Computed values

ordered AlP$_{0.5}$As$_{0.5}$ (R3m, rhombohedral)
functional: PBE0@PBE
calculated smallest direct gap: 3.623 eV

SnOS (P2$_{1}$3, cubic)
functional: PET-OMat-S+D3(BJ) (machine-learned potential)
longitudinal speed of sound in a polycrystal: 4.782 km/s
transverse speed of sound in a polycrystal: 1.926 km/s
elastic Debye temperature: 258.6 K

In$_{5}$Sb$_{4}$Bi (I$\bar{4}$m2, tetragonal)
functional: DFT-PBE
volume: 37 Å³ per atom

bcc Ba
functional: DFT-PBEsol
Poisson's ratio (Hill average): 0.222
measured: Poisson's ratio 0.28 (bcc, polycrystal, derived from measured elastic moduli)

ordered InP$_{0.75}$As$_{0.25}$ (P3m1, trigonal)
functional: DFT-PBE
formation energy: -0.2 eV per atom

InGaZnO$_{4}$ (R3m, rhombohedral), +1% biaxial strain in the (0001) plane
functional: DFT-PBE
hole mass (harmonic mean over directions): 1.101 m_e

In$_{2}$Ga$_{2}$Se$_{3}$Te (P3m1, trigonal), -4.5% biaxial strain in the (0001) plane
functional: PET-OMat-S+D3(BJ) (machine-learned potential)
energy relative to the unstrained cell: 29.81 meV/atom
mean in-plane stress, positive in tension: -3.909 GPa

WTiSi$_{2}$ (Pmm2, orthorhombic), -1% biaxial strain in the (001) plane
functional: WC
density of states within about 0.2 eV of the Fermi level: 0.420 states/eV per atom
mean Fermi velocity: 5.738 10⁵ m/s

tetragonal SrTiO3 (I4/mcm), -3.6% biaxial strain in the (001) plane, other dimensions held
functional: DFT-PBE
remark: without LO-TO splitting
highest zone-center phonon frequency: 863 cm⁻¹
measured: unstrained SrTiO3 (cubic perovskite, Pm-3m): highest zone-centre phonon 544 cm⁻¹ (single crystal, 300 K, infrared ellipsometry)

B1 BaO
functional: GW (G0W0@PBE)
calculated band gap: 3.3 eV
measured: band gap 4.2 eV (single crystal)

ZrTiV$_{2}$N$_{4}$ (P2/m, monoclinic), +2.4% biaxial strain in the (001) plane
functional: MACE-MPA-0 (machine-learned potential)
volume: 10 Å³ per atom

Nb$_{3}$WCo$_{12}$ (P4/mmm, tetragonal)
functional: WC
density of states within about 0.4 eV of the Fermi level: 1.007 states/eV per atom

Ag$_{5}$CuSn$_{2}$ (Pm, monoclinic)
functional: DFT-r2SCAN
shortest distance from Ag to its first shell of neighbours: 2.825 Å
longest distance from Ag to its first shell of neighbours: 3.106 Å

HfRhGe (P-62m)
functional: DFT-PBEsol
formation energy: -0.9 eV per atom

CsCl-type RuSi, at 3 GPa
functional: PW91
volume: 13 Å³ per atom

W8CoNiSi2 (P422)
functional: MACE-MPA-0 (machine-learned potential)
elastic constant C44: 136.7 GPa

ZnSnO$_{2}$ (P4/nmm, tetragonal)
functional: r2SCAN+D3(BJ)
volume: 15 Å³ per atom

PbZrO$_{3}$ (Pm$\bar{3}$m, cubic), on the lattice of PbTiO3
functional: MS2
mean electron effective mass: 0.24 electron masses

InAl2BN4 (Cm)
functional: PBE+D3(BJ)
volume: 10 Å³ per atom

W$_{2}$MoVS$_{8}$ (Pmm2, orthorhombic)
functional: DFT-PBE
remark: doubtful: it includes the strain energy of another functional's geometry
formation energy: -0.8 eV per atom

GaBO$_{3}$ (R$\bar{3}$c, rhombohedral), on the lattice of InBO3
functional: DFT (LDA)
calculated smallest direct gap: 1.597 eV

CdZnSSe (P3m1, trigonal), on the lattice of HgZnSSe
functional: DFT-PBEsol
lowest optical phonon at the zone centre (negative if imaginary): 47.35 cm⁻¹

InBN2 (P-6m2)
functional: rev-vdW-DF2
density: 4.399 g/cm³
mean distance to the nearest neighbour: 1.875 Å
lattice constant a: 3.248 Å
lattice constant c: 6.348 Å
mean distance from the In site to its 3 nearest neighbours: 1.875 Å

GaAlSb2 (Cm)
functional: MACE-MPA-0 (machine-learned potential)
formation energy: -0.2 eV per atom

Ag2TaNbO6 (R3), +2% biaxial strain in the (0001) plane, other dimensions held
functional: HSE06@PBE
calculated smallest direct gap: 4.021 eV

Nb4MnC2S4 (P2/m), under uniaxial strain of +3% in the [100] direction
functional: MACE-MPA-0 (machine-learned potential)
volume: 15 Å³ per atom

SiO2 (C2221), +2% biaxial strain in the (001) plane, other dimensions held
functional: DFT-PBEsol
energy relative to the unstrained cell: 2.425 meV/atom
mean in-plane stress, positive in tension: 1.356 GPa

Ge$_{3}$Sc$_{2}$Se$_{3}$Te$_{3}$ (C2/m, monoclinic), at 1.5 GPa
functional: DFT-PBE
lattice constant a: 12.65 Å
lattice constant b: 5.734 Å
lattice constant c: 8.067 Å
density: 5.492 g/cm³
mean distance to the nearest neighbour: 2.771 Å
shortest distance from Te to its first shell of neighbours: 2.838 Å

Ba$_{4}$MoMn$_{3}$O$_{12}$ (Im$\bar{3}$m, cubic)
functional: PBE+U
net magnetic moment: 0.6 μB per atom

ordered Sr$_{0.5}$Ca$_{0.5}$O (R$\bar{3}$m, rhombohedral)
functional: rigid-ion Morse (force field)
volume: 15 Å³ per atom

In2CuSn (C2/m), at 0.5 GPa
functional: DFT-PBE
density of states within about 0.2 eV of the Fermi level: 0.404 states/eV per atom
mean Fermi velocity: 10.93 10⁵ m/s

perovskite-type Mn$_{4}$C, on the lattice of Mn4N
functional: DFT-r2SCAN
net magnetic moment: 2.7 μB per atom